1. triclinic (SOCl$_{2}$)(POCl$_{3}$) (P1): r2SCAN+D4 theoretical band gap 4.0 eV
2. β-Y2Si2O7 (C2/m), start: r²SCAN: GW (G0W0@r2SCAN) theoretical band gap 7.6 eV
3. trigonal LaAu$_{3}$O$_{6}$ (P-3m1): r2SCAN theoretical band gap 1.7 eV
4. tetragonal CsAuI$_{2}$Cl (I4/mmm): DD-r2SCANH with spin-orbit coupling theoretical band gap 1.0 eV
5. orthorhombic ZrRhAs (Pnma): HSE06 theoretical band gap 0.0 eV
6. monoclinic NaCu$_{2}$InI$_{6}$ (C2): HSE06 theoretical band gap 1.6 eV
7. orthorhombic K$_{2}$HgSn (Cmcm): HSE06 theoretical band gap 0.3 eV
8. Cs7PTe2 (P63/mmc): PBE theoretical band gap 0.2 eV
9. cubic Li$_{3}$Mg (Fm-3m): PBE theoretical band gap 0.0 eV
10. orthorhombic Sr$_{2}$CaBr$_{6}$ (Pbcn): HSE06 theoretical band gap 5.8 eV
11. cubic Ca$_{2}$Si: HSE06 theoretical band gap 1.0 eV; vs experimental value: Ca2Si (Pnma): band gap = 0.9 eV (298 K, from conductivity slope or optical absorption edge, not stated which)
12. hexagonal YCuGe (P6$_{3}$/mmc), spin-unpolarized: r2SCAN theoretical band gap 0.0 eV
13. orthorhombic MgZnSe$_{2}$ (Pmc2$_{1}$): HSE06 theoretical band gap 3.0 eV
14. trigonal Rb$_{2}$Na$_{4}$O$_{3}$ (P-3m1): HSE06 theoretical band gap 2.4 eV
15. orthorhombic Cd$_{3}$BeS$_{4}$ (Cmcm): r2SCAN+rVV10 theoretical band gap 2.2 eV
16. LuHfNbO6 (P-1): r2SCAN+rVV10 theoretical band gap 3.7 eV
17. cubic Cs$_{2}$NiCl$_{6}$ (Fm-3m): HSE06 theoretical band gap 1.9 eV
18. orthorhombic copper zinc germanium sulfide: HSE06 theoretical band gap 1.8 eV; vs experimental value: band gap = 2.0 eV (orthorhombic)
19. CsLiMg2Bi2 (P-3m1): HSE06 theoretical band gap 1.2 eV
20. tetragonal Li$_{5}$Lu$_{5}$Mg$_{2}$O$_{12}$ (P4$_{2}$/nmc): r2SCANh theoretical band gap 5.5 eV
21. rhombohedral BiSiSe$_{3}$ (R-3): HSE06 theoretical band gap 1.3 eV
22. CsFe2O4 (P1): HSE06 theoretical band gap 1.6 eV
23. tetragonal AcPaO$_{4}$ (I4$_{1}$/amd): HSE06 theoretical band gap 4.2 eV
24. monoclinic ReCl$_{5}$ (C2/c): HSE06 theoretical band gap 1.3 eV
25. Hg2V3F12 (C2/m): r2SCAN+U theoretical band gap 0.6 eV
26. rocksalt TlBr: HSE06 theoretical band gap 2.9 eV; vs experimental value: TlBr (Pm-3m): band gap = 2.68 eV
27. B5C2N5 (Amm2): r2SCANh theoretical band gap 2.4 eV
28. tetragonal LiAgGa$_{2}$Te$_{4}$ (I-4): HSE06 theoretical band gap 2.0 eV
29. orthorhombic TlVHBr$_{2}$ (Pmn2$_{1}$): r2SCAN+U+rVV10 theoretical band gap 2.4 eV
30. monoclinic Rb$_{3}$ScF$_{6}$ (P2$_{1}$/c): r2SCAN theoretical band gap 7.3 eV
31. TcOF2 (Cc): r2SCAN+rVV10 theoretical band gap 1.0 eV
32. CsLuO2 (P4/nmm): HSE06 theoretical band gap 4.4 eV